According to LDA, ordered Sn0.25Si0.75O2 [C2, monoclinic] has a mean electron effective mass of 0.74 electron masses.
At the r2SCAN level, CuPS3 [P4_2/mnm, tetragonal] shows a volume of 21 Å³ per atom.
At the BLYP level, Fe2WCSn [P4/mmm, tetragonal] (+2% equibiaxial strain in (001), other strain components zero) shows a net magnetic moment of 0.7 μB per atom.
At the MS2 level, NiAs-type aluminum phosphide (-2.25% biaxial strain parallel to (11-20)) shows a density of states within about 0.2 eV of the Fermi level of 0.092 states/eV per atom.
At the PET-MAD-S 1.6 (machine-learned potential) level, In7Bi3As2Sb2 [R3m, rhombohedral] shows an elastic constant C44 of 18.24 GPa, a Poisson's ratio (Hill average) of 0.292, a longitudinal speed of sound in a polycrystal of 3.309 km/s, a transverse speed of sound in a polycrystal of 1.792 km/s and an elastic Debye temperature of 183.1 K.
At the AM05 level, the Ti-Co-Ni-Al compound Ti2Co3NiAl10 [Amm2, orthorhombic] shows a theoretical band gap of 0.0 eV.
At the vdW-DF3-opt1 level, hafnium nickel carbide (HfNiC2) [P4/nmm, tetragonal] shows a volume of 10 Å³ per atom.
According to LDA, Au5NiSb [P4/mmm] has a density of states within about 0.2 eV of the Fermi level of 0.514 states/eV per atom.
At the PBEsol level, the Mo-Nb compound Mo3Nb7 [C2/m, monoclinic] shows an elastic Debye temperature of 294.1 K.
At the PET-MAD-S 1.6 (machine-learned potential) level, Li4CuBr5 [R3m] (+2% uniaxial strain along [11-20]) shows a volume of 24 Å³ per atom.
According to r2SCAN, B3 magnesium telluride (at 3 gigapascals) has a hole mass (harmonic mean over directions) of 0.455 m_e.
At the MACE-MPA-0 (machine-learned potential) level, calcium ruthenium silver oxide (Ca2RuAgO6) [R3, rhombohedral] shows an elastic constant C44 of 21.69 GPa, a Poisson's ratio (Hill average) of 0.300, a longitudinal speed of sound in a polycrystal of 4.287 km/s, a transverse speed of sound in a polycrystal of 2.292 km/s and an elastic Debye temperature of 312.4 K.
According to r²SCAN+D3(BJ)-ATM, C5H4N2O3S2 [P-1, triclinic] (at 0.5 gigapascals) has a theoretical band gap of 2.3 eV.
According to SOGGA11-X, KNaLiAg3P2 [R3m, rhombohedral] has a theoretical band gap of 2.6 eV.
According to PBEsol, calcium lead telluride (CaPb4Te5) [I4/m, tetragonal] has a volume of 33 Å³ per atom.
According to PBEsol, Sn5S3Se2 [Immm] has a lowest optical phonon at the zone centre (negative if imaginary) of -33.38 cm⁻¹.
At the LAK level, monoclinic zirconia [P2_1/c, monoclinic] shows a theoretical band gap of 4.3 eV. Experiment gives it a band gap of 5.5 eV.
According to B3PW91, stannite-type Cu2CdSnTe4 has a theoretical smallest direct gap of 0.934 eV.
At the HSE06 level, Mg2SnS4 [I-42m] shows a volume of 25 Å³ per atom.
At the HSE06+D3 level, CTe2 (carbon ditelluride) [P4_2/mnm, tetragonal] (at 0.5 gigapascals) shows a theoretical smallest direct gap of 2.134 eV.
According to SCC-DFTB+LJ (tight binding), C8H6S2 [P2_1/c, monoclinic] (under uniaxial strain of -1.5% in the [001] direction) has a mean electron effective mass of 8.16 electron masses.
According to HSE06, Al4BP5 [R3m, rhombohedral] has a volume of 19 Å³ per atom.
According to r2SCAN, ordered Cd0.2Zn0.8S0.4Te0.6 [Cm, monoclinic] has a theoretical band gap of 1.4 eV.
At the LDA level, the Nb-Mo-Cu-Al compound NbMoCu3Al3 [Pmm2, orthorhombic] shows a density of states within about 0.2 eV of the Fermi level of 0.573 states/eV per atom.
According to HSE06, cadmium strontium rhodium oxide (CdSr2RhO5) [Immm, orthorhombic] has a theoretical band gap of 0.0 eV.
According to PET-OMAD-S (machine-learned potential), the Ba-Ag-In-Sn compound Ba2Ag4InSn3 [P-4m2, tetragonal] has an elastic constant C44 of 15.65 GPa, a Poisson's ratio (Hill average) of 0.356, a longitudinal speed of sound in a polycrystal of 3.204 km/s, a transverse speed of sound in a polycrystal of 1.516 km/s and an elastic Debye temperature of 171.9 K.
According to PET-OMat-S (machine-learned potential), ordered Ga0.2In0.8As0.2P0.8 [R3m, rhombohedral] has a shear modulus (Hill average) of 31.33 GPa, a Young's modulus (Hill average) of 79.75 GPa, an elastic constant C11 of 106.1 GPa, an elastic constant C12 of 38.07 GPa, an elastic constant C13 of 30.41 GPa and an elastic constant C33 of 117.0 GPa.
According to r2SCAN, moganite (silica) (+1.5% [010]/[001] shear strain) has a mean distance to the nearest neighbour of 1.612 Å, a shortest distance from Si to its first shell of neighbours of 1.611 Å and a longest distance from Si to its first shell of neighbours of 1.622 Å.
According to PBEsol, cobalt platinum nickel silicide (CoPt4Ni3Si4) [Pm, monoclinic] has a volume of 13 Å³ per atom.
At the optB88-vdW level, the Au-Ag-Sn compound Au2AgSn4 [R-3m, rhombohedral] (remark: doubtful: it includes the strain energy of another functional's geometry) shows a formation energy of -0.1 eV per atom.
According to r²SCAN+D4, C14H8ClNO2 [P2_12_12_1, orthorhombic] (at 1.5 gigapascals) has a volume of 9 Å³ per atom. As measured, C14H8ClNO2 (P212121) at ambient pressure has a volume of 10.99 Å³/atom (294 K, diffraction).
According to r2SCAN, the Mn-Ni compound MnNi5 [P-62m, hexagonal] (-1.5% biaxial strain parallel to (0001)) has a net magnetic moment of 1.1 μB per atom.